formula, space group, case, functional, remark, result, measured
CaSr2Bi2, P-3m1, -, PET-OMAD-S (machine-learned potential), -, elastic constant C44 17.92 GPa; Poisson's ratio (Voigt–Reuss–Hill average) 0.309; longitudinal sound speed in the polycrystalline material 2.865 km/s; shear sound speed (polycrystalline) 1.507 km/s; Debye temperature (elastic) 150.0 K, -
TiTaCN, P4/mmm, -, PET-OMAD-S (machine-learned potential), -, elastic constant C44 114.1 GPa; Poisson's ratio (Voigt–Reuss–Hill average) 0.266; longitudinal sound speed in the polycrystalline material 6.885 km/s; shear sound speed (polycrystalline) 3.887 km/s; Debye temperature (elastic) 593.9 K, -
scheelite-type barium molybdate, I4_1/a, -, PET-OMAD-S (machine-learned potential), -, elastic constant C44 26.42 GPa; Poisson's ratio (Voigt–Reuss–Hill average) 0.323; longitudinal sound speed in the polycrystalline material 4.282 km/s; shear sound speed (polycrystalline) 2.188 km/s; Debye temperature (elastic) 286.9 K, "Debye temperature 295 K (calorimetric, relaxation calorimetry at very low temperatures)"
NbMoAlC, P-6m2, -, SevenNet-0 (machine-learned potential), -, elastic constant C44 48.12 GPa; Poisson's ratio (Voigt–Reuss–Hill average) 0.358; longitudinal sound speed in the polycrystalline material 5.856 km/s; shear sound speed (polycrystalline) 2.752 km/s; Debye temperature (elastic) 380.6 K, -
NbIr3, Pm-3m, -, DFT (PBEsol), -, elastic constant C44 269.8 GPa; Poisson's ratio (Voigt–Reuss–Hill average) 0.235; longitudinal sound speed in the polycrystalline material 5.819 km/s; shear sound speed (polycrystalline) 3.423 km/s; Debye temperature (elastic) 462.1 K, -
Al3NP2, P3m1, -, DFT (PBEsol), -, elastic constant C44 41.91 GPa; Poisson's ratio (Voigt–Reuss–Hill average) 0.299; Vickers hardness HV from an empirical formula 7.163 GPa; longitudinal sound speed in the polycrystalline material 8.014 km/s; shear sound speed (polycrystalline) 4.288 km/s; Debye temperature (elastic) 556.4 K, -
rock-salt barium telluride, Fm-3m, -, DFT (PBEsol), -, elastic constant C44 11.03 GPa; Poisson's ratio (Voigt–Reuss–Hill average) 0.266; longitudinal sound speed in the polycrystalline material 3.270 km/s; shear sound speed (polycrystalline) 1.846 km/s; Debye temperature (elastic) 176.0 K, -
NbMo2Al, P4/mmm, -, SevenNet-0 (machine-learned potential), doubtful: it relaxed to a cell whose proportions differ from the given one's by over 8%, elastic constant C44 42.72 GPa; Poisson's ratio (Voigt–Reuss–Hill average) 0.401; longitudinal sound speed in the polycrystalline material 5.458 km/s; shear sound speed (polycrystalline) 2.220 km/s; Debye temperature (elastic) 294.4 K, -
BeZnS2, R3m, -, PET-OMAD-S (machine-learned potential), -, elastic constant C44 39.77 GPa; Poisson's ratio (Voigt–Reuss–Hill average) 0.276; longitudinal sound speed in the polycrystalline material 6.421 km/s; shear sound speed (polycrystalline) 3.573 km/s; Debye temperature (elastic) 463.8 K, -
Cd2ZnSe3, I-4m2, -, PET-OMAD-S (machine-learned potential), -, elastic constant C44 26.04 GPa; Poisson's ratio (Voigt–Reuss–Hill average) 0.346; longitudinal sound speed in the polycrystalline material 3.773 km/s; shear sound speed (polycrystalline) 1.830 km/s; Debye temperature (elastic) 206.4 K, -
MgAg2Cd, Fm-3m, -, DFT (PBEsol), -, elastic constant C44 58.84 GPa; Poisson's ratio (Voigt–Reuss–Hill average) 0.369, -
CuAl3, I4/mmm, -, PET-OMAD-S (machine-learned potential), -, elastic constant C44 21.72 GPa; Poisson's ratio (Voigt–Reuss–Hill average) 0.361; longitudinal sound speed in the polycrystalline material 5.565 km/s; shear sound speed (polycrystalline) 2.594 km/s; Debye temperature (elastic) 354.6 K, -
ZrNbC, R3m, -, SevenNet-l3i5 (machine-learned potential), -, elastic constant C44 30.24 GPa; Poisson's ratio (Voigt–Reuss–Hill average) 0.344; longitudinal sound speed in the polycrystalline material 5.658 km/s; shear sound speed (polycrystalline) 2.758 km/s; Debye temperature (elastic) 367.4 K, -
TiCu2In, Fm-3m, same cell size and shape as TiCu2Al, DFT (PBEsol), -, elastic constant C44 128.9 GPa; Poisson's ratio (Voigt–Reuss–Hill average) 0.346; longitudinal sound speed in the polycrystalline material 5.850 km/s; shear sound speed (polycrystalline) 2.838 km/s; Debye temperature (elastic) 401.4 K, -
ZnLa, Pm-3m, -, r2SCAN meta-GGA, -, elastic constant C44 36.86 GPa; orientationally averaged unscreened plasma frequency 4.752 eV; orientationally averaged ρλ figure of merit 12.11 10⁻¹⁶ Ω m²; Poisson's ratio (Voigt–Reuss–Hill average) 0.265; longitudinal sound speed in the polycrystalline material 3.648 km/s; shear sound speed (polycrystalline) 2.064 km/s, -
Al3PAs2, I-4m2, -, PET-OMAD-S (machine-learned potential), -, elastic constant C44 49.10 GPa; Poisson's ratio (Voigt–Reuss–Hill average) 0.279; Vickers hardness HV from an empirical formula 5.656 GPa; longitudinal sound speed in the polycrystalline material 6.093 km/s; shear sound speed (polycrystalline) 3.375 km/s; Debye temperature (elastic) 399.3 K, -
Cs2PtC2, P-3m1, -, PET-OMAD-S (machine-learned potential), -, elastic constant C44 3.27 GPa; Poisson's ratio (Voigt–Reuss–Hill average) 0.330, -
hcp rhenium, P6_3/mmc, P = 2 GPa, PET-OMAD-S (machine-learned potential), -, elastic constant C44 135.0 GPa; Poisson's ratio (Voigt–Reuss–Hill average) 0.324; longitudinal sound speed in the polycrystalline material 4.907 km/s; shear sound speed (polycrystalline) 2.506 km/s; Debye temperature (elastic) 343.0 K, "Re (P63/mmc) at ambient pressure: C44 162.5 GPa (single crystal, 300 K), Poisson's ratio 0.26 (polycrystal, 298 K), longitudinal speed of sound 5.36 km/s (298 K), transverse speed of sound 2.89 km/s (polycrystal), Debye temperature 415 K (calorimetric, low-temperature specific heat)"
Ge3Si5, P-4m2, -, PET-OMAD-S (machine-learned potential), -, elastic constant C44 59.28 GPa; Poisson's ratio (Voigt–Reuss–Hill average) 0.252; Vickers hardness HV from an empirical formula 7.157 GPa; longitudinal sound speed in the polycrystalline material 6.335 km/s; shear sound speed (polycrystalline) 3.649 km/s; Debye temperature (elastic) 438.0 K, -
BN, F-43m, -, DFT (PBEsol), -, elastic constant C44 456.2 GPa; Poisson's ratio (Voigt–Reuss–Hill average) 0.123; Vickers hardness HV from an empirical formula 58.62 GPa; longitudinal sound speed in the polycrystalline material 16.04 km/s; shear sound speed (polycrystalline) 10.51 km/s; Debye temperature (elastic) 1901 K, "C44 480 GPa (cubic), Poisson's ratio 0.12 (cubic), Vickers hardness 45 GPa (cubic, 298 K), longitudinal speed of sound 16420 m/s (zinc blende, average calculated from measured elastic moduli), transverse speed of sound 11200 m/s (zinc blende, orientational average, inelastic X-ray scattering), Debye temperature 1730 K (cubic, zinc blende)"
rock-salt strontium selenide, -, -, DFT (PBEsol), -, elastic constant C44 21.48 GPa; Poisson's ratio (Voigt–Reuss–Hill average) 0.239; longitudinal sound speed in the polycrystalline material 4.287 km/s; shear sound speed (polycrystalline) 2.512 km/s; Debye temperature (elastic) 267.9 K, -
InAl2PAs2, I-4m2, -, PET-OMat-S (machine-learned potential), -, elastic constant C44 45.10 GPa; Poisson's ratio (Voigt–Reuss–Hill average) 0.270; Vickers hardness HV from an empirical formula 5.285 GPa; longitudinal sound speed in the polycrystalline material 5.290 km/s; shear sound speed (polycrystalline) 2.969 km/s; Debye temperature (elastic) 339.3 K, -
YPd2In, Fm-3m, -, DFT (PBEsol), -, elastic constant C44 44.18 GPa; Poisson's ratio (Voigt–Reuss–Hill average) 0.368; longitudinal sound speed in the polycrystalline material 4.228 km/s; shear sound speed (polycrystalline) 1.932 km/s; Debye temperature (elastic) 244.1 K, -
AuAl2, Fm-3m, on the lattice of PtAl2, DFT (PBE), -, elastic constant C44 51.98 GPa; Poisson's ratio (Voigt–Reuss–Hill average) 0.365; longitudinal sound speed in the polycrystalline material 4.905 km/s; shear sound speed (polycrystalline) 2.260 km/s; Debye temperature (elastic) 292.0 K, "unstrained AuAl2 (CaF2 type, Fm-3m): Debye temperature 297 K (calorimetric, from 1.4-4.2 K heat capacity, low-temperature calorimetry)"
TiAlN2, I-42d, -, PET-OMAD-S (machine-learned potential), -, elastic constant C44 109.4 GPa; Poisson's ratio (Voigt–Reuss–Hill average) 0.325; longitudinal sound speed in the polycrystalline material 8.844 km/s; shear sound speed (polycrystalline) 4.506 km/s; Debye temperature (elastic) 671.1 K, -
CdMgS2, R3m, -, PET-OMAD-S (machine-learned potential), -, elastic constant C44 14.79 GPa; Poisson's ratio (Voigt–Reuss–Hill average) 0.367; longitudinal sound speed in the polycrystalline material 4.774 km/s; shear sound speed (polycrystalline) 2.189 km/s; Debye temperature (elastic) 255.9 K, -
HfNbN2, P-6m2, -, SevenNet-0 (machine-learned potential), -, elastic constant C44 106.4 GPa; Poisson's ratio (Voigt–Reuss–Hill average) 0.303; longitudinal sound speed in the polycrystalline material 6.531 km/s; shear sound speed (polycrystalline) 3.473 km/s; Debye temperature (elastic) 512.3 K, -
VWCP, R3m, -, PET-MAD-S 1.6 (machine-learned potential), -, elastic constant C44 116.1 GPa; Poisson's ratio (Voigt–Reuss–Hill average) 0.312; longitudinal sound speed in the polycrystalline material 6.326 km/s; shear sound speed (polycrystalline) 3.308 km/s; Debye temperature (elastic) 481.2 K, -
SnGeSSe, R3m, (0001) in-plane biaxial strain of -1.5%, DFT (PBEsol), -, elastic constant C44 47.63 GPa; E(ε) − E(0) 3.064 meV atom⁻¹; half-trace of the in-plane stress tensor (compression negative) -1.401 GPa; Poisson's ratio (Voigt–Reuss–Hill average) 0.235; longitudinal sound speed in the polycrystalline material 4.079 km/s; shear sound speed (polycrystalline) 2.402 km/s, -
NiCuAl, I4mm, -, DFT (PBEsol), -, elastic constant C44 119.0 GPa; orientationally averaged unscreened plasma frequency 6.861 eV; ab-plane unscreened plasma frequency 6.861 eV; Drude plasma energy ħω_p along the c axis 6.859 eV; orientationally averaged ρλ figure of merit 7.393 10⁻¹⁶ Ω m²; in-plane ρλ product 7.180 10⁻¹⁶ Ω m², -
NbCo2Al, P4/mmm, -, MACE-MPA-0 (machine-learned potential), -, elastic constant C44 87.46 GPa; Poisson's ratio (Voigt–Reuss–Hill average) 0.311; longitudinal sound speed in the polycrystalline material 6.483 km/s; shear sound speed (polycrystalline) 3.394 km/s; Debye temperature (elastic) 480.3 K, -
TaW2, I4/mmm, -, PET-OMAD-S (machine-learned potential), -, elastic constant C44 99.24 GPa; Poisson's ratio (Voigt–Reuss–Hill average) 0.332; longitudinal sound speed in the polycrystalline material 4.497 km/s; shear sound speed (polycrystalline) 2.254 km/s; Debye temperature (elastic) 296.9 K, -